DFT results

* AsCsMg4Sb2 (space group P4/mmm): r2SCAN + spin-orbit coupling r2SCAN gap with the coupling 1.08 eV
* Al4Ge4KNa3O16 (space group P21): r2SCAN + spin-orbit coupling r2SCAN gap with the coupling 4.62 eV
* LaSe6Y3 (space group P21/m): r2SCAN + spin-orbit coupling r2SCAN gap with the coupling 1.02 eV
* rock-salt rubidium fluoride (space group Fm-3m): r2SCAN + spin-orbit coupling r2SCAN gap with the coupling 6.37 eV; vs expt.: band gap 10.0 eV (approximate value)
* SrAlSi5O2N7 (space group P1): r2SCAN + spin-orbit coupling r2SCAN gap with the coupling 3.97 eV
* SbO2 (antimony dioxide) (space group Pnna): r2SCAN + spin-orbit coupling r2SCAN gap with the coupling 2.63 eV; vs expt.: SbO2 (Pna21): band gap 3.26 eV (powder, UV-vis absorption at room temperature)
* ThSnTe3 (space group P21/m): r2SCAN + spin-orbit coupling r2SCAN gap with the coupling 0.84 eV
* C14H14CdN2O5S2 (space group C2/c): r2SCAN + spin-orbit coupling r2SCAN gap with the coupling 3.32 eV
* Lu2S4Sr (space group Pnma): r2SCAN + spin-orbit coupling r2SCAN gap with the coupling 2.13 eV
* Ac2BiK3Se6 (space group C2/m): r2SCAN + spin-orbit coupling r2SCAN gap with the coupling 2.41 eV
* Br3CaO4Sb3 (space group I4mm): r2SCAN + spin-orbit coupling r2SCAN gap with the coupling 1.15 eV
* C11H10ClNO3 (space group P21): r2SCAN + spin-orbit coupling r2SCAN gap with the coupling 2.95 eV
* CaH6KRh (space group F-43m): r2SCAN + spin-orbit coupling r2SCAN gap with the coupling 3.23 eV
* NaSbSr (space group P-62m): r2SCAN + spin-orbit coupling r2SCAN gap with the coupling 1.31 eV
* AsMoNaO6 (space group Pca21): r2SCAN + spin-orbit coupling r2SCAN gap with the coupling 3.02 eV
* O5PoSrZn (space group C2/c): r2SCAN + spin-orbit coupling r2SCAN gap with the coupling 1.09 eV
* Cl7STa3 (space group Cm): r2SCAN + spin-orbit coupling r2SCAN gap with the coupling 1.09 eV
* SiO2 (silicon(IV) oxide) (space group P2/c): r2SCAN + spin-orbit coupling r2SCAN gap with the coupling 6.51 eV; vs expt.: SiO2 (phase not stated): band gap 9.0 eV (indirect)
* C28H22Cl2N4O8Re2 (space group P-1): r2SCAN + spin-orbit coupling r2SCAN gap with the coupling 2.21 eV
* AuCa2P (space group R3m): r2SCAN + spin-orbit coupling r2SCAN gap with the coupling 0.33 eV
* KO8S2Sb (space group P21/c): r2SCAN + spin-orbit coupling r2SCAN gap with the coupling 4.81 eV
* Na3O8PdTl3 (space group R-3m): r2SCAN + spin-orbit coupling r2SCAN gap with the coupling 1.38 eV
* LiO4ScTi (space group Imma): r2SCAN + spin-orbit coupling r2SCAN gap with the coupling 2.98 eV
* C7H12O10PbS (space group P-1): r2SCAN + spin-orbit coupling r2SCAN gap with the coupling 3.53 eV